r²SCAN predicts that rhombohedral Ni<sub>5</sub>AuSn<sub>6</sub> (space group R-3, rhombohedral) (-2.25% (0001) biaxial strain) has an average volume per atom of 17.5 Å3/atom.
HSE gives trigonal KCu<sub>3</sub>O<sub>2</sub> (space group P-3m1, trigonal) an average volume per atom of 19.9 Å3/atom.
r²SCAN predicts that KNaOsO4 (space group I-4) has a formation enthalpy of -1.45 eV/atom.
r²SCAN gives chalcopyrite silver gallium sulfide (space group I-42d, tetragonal) (-1.5% (110) biaxial strain) a min. optical phonon freq. at Γ (imag. as negative) of 29.84 cm⁻¹.
GGA-PBEsol gives CuAg (space group P-3m1) a DOS within ~0.2 eV of E<sub>F</sub> of 0.301 states/eV per atom, an arithmetic mean of the Voigt and Reuss shear moduli of 40.49 GPa, a Young's modulus (Voigt–Reuss–Hill average) of 110.4 GPa, an elastic stiffness coefficient c<sub>11</sub> of 196.9 GPa, an elastic stiffness coefficient c<sub>12</sub> of 120.5 GPa and an elastic stiffness coefficient c<sub>13</sub> of 90.15 GPa.
GGA-PBEsol gives tetragonal Al<sub>3</sub>As<sub>2</sub>Sb (space group I-4m2, tetragonal) an isotropic aggregate V<sub>S</sub> of 2.987 km s⁻¹ and a Θ<sub>D</sub> (elastic) of 338.8 K.
When unstrained YNiSb (F-43m) is measured, the thermal conductivity is 2.3 W/(m K) (300 K, lattice part). PET-MAD-S 1.6+D3(BJ) (machine-learned potential) gives cubic YNiSb (space group F-43m, cubic) (-2.4% (001) biaxial strain) a directionally averaged lattice thermal conductivity κ<sub>L</sub> at 300 K of 9.828 W m⁻¹ K⁻¹, a phonon thermal conductivity κ<sub>ph</sub> in the plane normal to c at 300 K of 10.35 W m⁻¹ K⁻¹, a lattice thermal conductivity κ<sub>L</sub> along c at 300 K of 8.779 W m⁻¹ K⁻¹ and an average lattice thermal conductivity of the isotopically pure crystal at 300 K of 10.07 W m⁻¹ K⁻¹.
r²SCAN predicts that cubic Zr<sub>2</sub>MoAu (space group Fm-3m, cubic) (+2% (001) biaxial strain) has an average volume per atom of 19.4 Å3/atom.
GGA-PBEsol predicts that hexagonal TiAlB<sub>4</sub> (space group P6/mmm, hexagonal) (m/n superlattice, m = 2, n = 2) has an average volume per atom of 8.4 Å3/atom.
HSE gives hexagonal ZnAl<sub>3</sub> (space group P-6m2, hexagonal) a Θ<sub>D</sub> (elastic) of 287.0 K.
PET-OMat-S (machine-learned potential) predicts that CuIn4Sb4S (space group R3m) (on the lattice of CdIn4Sb4S) (remark: without LO-TO splitting) has a highest-frequency Γ mode without LO–TO splitting of 268 cm⁻¹.
r²SCAN gives CdAg2ZrS4 (space group I-4) an average volume per atom of 24.7 Å3/atom.
r2SCAN+SOC predicts that BaLaIr2Ge2 (space group P4mm) has an average volume per atom of 24.2 Å3/atom.
EAM (force field) predicts that orthorhombic W<sub>5</sub>Ag (space group Cmmm, orthorhombic) (-1% (001) biaxial strain) (remark: without LO-TO splitting) has a highest-frequency Γ mode without LO–TO splitting of 229 cm⁻¹.
r²SCAN predicts that LiAg2SbS4 (space group I-4) (-1% uniaxial strain along [110]) has an average volume per atom of 23.2 Å3/atom.
DD-RSH-CAM gives K2CdGeS4 (space group I-4) a calculated smallest valence-to-conduction band gap at the same k-point of 4.252 eV.
DFT-LDA gives trigonal AlB<sub>2</sub>As<sub>3</sub> (space group P3m1, trigonal) an average volume per atom of 16.1 Å3/atom.
TASK gives tetragonal RbNaTe (space group P4/nmm, tetragonal) (remark: doubtful) a directionally averaged hole effective mass (harmonic mean) of 1.303 m0.
DD-RSH-CAM gives monoclinic MgSnP<sub>2</sub>O<sub>8</sub> (space group C2/m, monoclinic) (-1% (100) biaxial strain) a calculated energy gap of 7.46 eV.
MS-PBEl gives tetragonal Sr<sub>2</sub>Ca<sub>2</sub>SbBiO (space group I4mm, tetragonal) (under uniaxial strain of +1% in the [001] direction) an E<sub>strain</sub> of 0.529 meV/atom and a uniaxial stress (tension positive) of 0.629 GPa.
GGA-PBEsol gives tetragonal LaRu<sub>2</sub>GeP (space group I4mm, tetragonal) (+1% (001) biaxial strain) a calculated energy gap of 0.00 eV.
mBEEF predicts that tetragonal PdIn<sub>2</sub> (space group I4/mcm, tetragonal) (remark: doubtful: it includes the strain energy of another functional's geometry) has a formation enthalpy of -0.45 eV/atom.
PBEsol+DMFT gives tetragonal FePtPdNi<sub>5</sub> (space group P4/mmm, tetragonal) a largest long-lived d-shell local moment in the paramagnetic state of 2.700 μ_B and a largest unscreened (instantaneous) d-shell local moment of 2.885 μ_B.
As measured, unstrained PbS (galena, Fm-3m) has a band gap of 0.4 eV. GLLB-SC predicts that galena (lead sulfide) (space group Fm-3m, cubic) ([110], [001] shear strain component = +1.5%) has a calculated energy gap of 0.92 eV.